First-principles data

WSSe [P-6m2], (0001) in-plane biaxial strain of +1% by rev-vdW-DF2 => calculated energy band gap 0.63 eV [measured: WSSe (P3m1): optical gap = 1.9 eV (film, 1 layer, 0 K, photoluminescence)]
Al6Se5S [P3m1], (0001) in-plane biaxial strain of +1.5% by HSE06+D3 => calculated energy band gap 1.96 eV